{"compound": "LaMgPd2Ga2", "space_group": "P-3m1, #164", "method": "DFT (r2SCAN)", "formation energy [eV per atom]": -0.79}
{"compound": "Ca2YZn", "space_group": "P4mm, #99", "method": "DFT (r2SCAN)", "formation energy [eV per atom]": -0.13}
{"compound": "C7H4Cl2N4", "space_group": "P21/c, #14", "method": "r²SCAN+rVV10", "formation energy [eV per atom]": 0.08}
{"compound": "ZrTaCo", "space_group": "Fddd, #70", "method": "DFT (r2SCAN)", "formation energy [eV per atom]": -0.13}
{"compound": "C6H10N8O5", "space_group": "P-1, #2", "method": "r²SCAN+rVV10", "formation energy [eV per atom]": -0.48}
{"compound": "CePt2Sn", "space_group": "P63/mmc, #194", "method": "DFT (r2SCAN)", "formation energy [eV per atom]": -1.00}
{"compound": "Zr8C5", "space_group": "R-3m, #166", "method": "DFT (r2SCAN)", "formation energy [eV per atom]": -0.83}
{"compound": "Ca2ZnN2", "space_group": "C2/m, #12", "method": "DFT (r2SCAN)", "formation energy [eV per atom]": -0.77, "expt.": "Ca2ZnN2 (I4/mmm): formation enthalpy -378.9 kJ/mol (powder, high-temperature oxide melt drop solution calorimetry)"}